compound & space group & case & method & remark & cell volume per atom [Å3/atom] & experimental value \\
\hline
AuBa₂SbS₄ & Pmmm & at 1.5 GPa & DFT-PBE & doubtful: it relaxed to a cell whose proportions differ from the given one's by over 8% & 27.8 & - \\
alpha-MoSi2 & I4/mmm & +2.4% uniaxial strain along [001] & DFT-PBE & - & 13.8 & unstrained MoSi2 (I4/mmm): volume = 13.42 Å³/atom (diffraction) \\
ZnGeSn₂N₄ & I4̄ & -2.4% biaxial strain in the (001) plane & DFT-PBEsol & - & 13.8 & - \\
PbAu₄GeP₄ & Amm2 & +0.75% biaxial strain in the (010) plane & DFT-PBE & - & 21.1 & - \\
SnGe4Se2Te3 & Cm & - & DFT-PBEsol & - & 25.2 & - \\
CoNi3Si8 & P4/mmm & - & DFT-PBE & - & 13.2 & - \\
Zn₂MgO₃ & F222 & - & AM05 & - & 12.0 & - \\
Al₃AsSb₂ & Imm2 & - & PBE+D3(BJ) & - & 26.8 & - \\